B2 YMg by GGA-PBEsol => incompressibility 43 GPa [observed: bulk modulus 42 GPa (Voigt average from measured stiffnesses)]
ordered W0.25Mo0.75Se2 (Pmm2) by rev-vdW-DF2 => volume per atom 21 A^3/atom
BaSrNI (R3m) by GGA-PBEsol (remark: without LO-TO splitting) => top zone-centre optical mode 345 cm⁻¹
Ba2HgZnO4 (P2) by MACE-MPA-0 (machine-learned potential) => GH 18.01 GPa, VRH-averaged elastic modulus E 49.39 GPa, Poisson's ratio (Voigt–Reuss–Hill average) 0.371, longitudinal wave velocity of the polycrystalline aggregate 3.676 km s⁻¹, polycrystalline transverse sound velocity 1.664 km s⁻¹, Debye temperature ΘD from the average sound velocity 208.3 K
Cu5Ni (P-6m2) by GGA-PBE (remark: doubtful) => length of lattice vector c 12.60 Å
ordered Mg0.5Cd0.5Te (P-4m2), -1.6% uniaxial strain along [001] by PET-OMat-S (machine-learned potential) (remark: without LO-TO splitting) => top zone-centre optical mode 245 cm⁻¹
C54-titanium disilicide, -1.5% uniaxial strain along [100] by MACE-MPA-0 (machine-learned potential) => volume per atom 14 A^3/atom [observed: unstrained TiSi2 (Fddd): volume 14.14 Å³/atom (diffraction)]
CuInTe2 (P4/mmm) by DFT-LDA (remark: doubtful: it includes the strain energy of another functional's geometry) => energy per atom referenced to the P3m1 structure 149.4 meV/atom
InAlO3 (I4/mcm) by r²SCAN => calculated min. direct gap 1.385 eV
ordered Sn0.5Si0.5C (P-4m2), +3% biaxial strain in the (110) plane by PBE+D3 (remark: doubtful) => E(ε) − E(0) 21.26 meV/atom, direction-averaged in-plane stress σip (positive for tension) 8.399 GPa
NaLiCu2Se2 (P4mm), +3% uniaxial strain along [001] by GW (G₀W₀@PBE) => calculated min. direct gap 0.797 eV
MoRu (P-6m2) by GGA-PBE => lowest Γ-point phonon frequency excluding acoustic modes (imaginary reported as negative) 132.5 cm⁻¹
ordered Ga0.25Al0.75N (Pm) by SevenNet-0 (machine-learned potential) => volume per atom 11 A^3/atom
WSbBr (P-6m2) by rev-vdW-DF2 => electronic DOS in a window of about ±0.2 eV centered on the Fermi energy 0.782 states/eV per atom
hafnium nitride (HfN) (P63/mmc) by SCAN (remark: doubtful) => mean Fermi speed 5.103 10⁵ m/s
α-germanium telluride (R3m), +0.75% biaxial strain in the (0001) plane by PET-OMAD-S (machine-learned potential) => E(ε) − E(0) 0.668 meV/atom, direction-averaged in-plane stress σip (positive for tension) 0.541 GPa
Mg2GeZn2O5 (R3m), on the lattice of Mg2CdZn2O5 by PW91 => effective mass of electrons 0.28 m_0
terbium nitride (TbN) (Fm-3m), +1.6% uniaxial strain along [111], other dimensions held by GGA-PBE => average nearest-neighbor distance 2.467 Å, d_min(Tb–first shell) 2.467 Å, longest Tb bond length in the first coordination shell 2.467 Å
ordered W0.25Mo0.75S2 (Cm) by PBE+D3(BJ) => static dielectric constant κ 13
cubic cesium hexafluoroaluminate, -0.5% uniaxial strain along [110] by r²SCAN => calculated min. direct gap 7.399 eV
H2PbCr2As2O10 (C2/m) by GGA-PBE => volume per atom 12 A^3/atom
K2NaCl3 (P-3m1), -2.4% biaxial strain in the (0001) plane by HSE06@PBE => calculated min. direct gap 6.324 eV
t-tellurium, +2.25% shear strain between [1-100] and [11-20] by PBE+D3(BJ) (remark: without LO-TO splitting) => top zone-centre optical mode 128 cm⁻¹ [observed: unstrained Te (P3221): highest zone-centre phonon 142 cm⁻¹ (Raman)]
FeMn (Pm-3m) by DFT-LDA => electronic DOS in a window of about ±0.2 eV centered on the Fermi energy 1.202 states/eV per atom, mean Fermi speed 2.980 10⁵ m/s, spin polarization around the Fermi energy 48.52 %, max. atomic spin moment ms 1.688 Bohr magnetons
bcc tantalum by r²SCAN => electronic DOS in a window of about ±0.2 eV centered on the Fermi energy 1.256 states/eV per atom, mean Fermi speed 6.175 10⁵ m/s, GH 63.90 GPa, VRH-averaged elastic modulus E 173.4 GPa, second-order elastic constant C11 270.1 GPa, second-order elastic constant C12 168.0 GPa [observed: shear modulus 69.2 GPa (bcc, polycrystal, 298 K), Young's modulus 186 GPa (wire), C11 267 GPa (single crystal, 300 K), C12 161 GPa (single crystal, 300 K)]
SiSn (Cm), -3% uniaxial strain along [010] by SevenNet-l3i5 (machine-learned potential) => E(ε) − E(0) 5.428 meV/atom, applied uniaxial stress (σ > 0 for tension) -2.104 GPa
CsNiHfF7 (Cmcm) by r²SCAN => calculated lowest unoccupied minus highest occupied band energy on the Brillouin-zone sampling grid (can exceed the band gap, 0 if smaller than 0.1 eV) 3.05 eV
ScInGaAlO6 (R3), +3% biaxial strain in the (0001) plane, other dimensions held by GGA-PBE (remark: doubtful) => E(ε) − E(0) 25.73 meV/atom
yttrium niobate (YNbO4) (P-4m2) by RPBE (remark: doubtful: it includes the strain energy of another functional's geometry) => formation energy -2.9 eV per atom
LiNO3 (R-3c) by GW (G₀W₀@PBE) => calculated band gap Eg 6.8 eV
K2AgGaH6 (Fm-3m), at 3 GPa by GGA-PBEsol => unit cell dimension a 7.612 Å, crystallographic density Dx 3.943 g/cm3, average nearest-neighbor distance 2.013 Å
MgCdZn2O4 (Pm), +3.6% uniaxial strain along [010] by HSE06@PBE => calculated band gap Eg 2.3 eV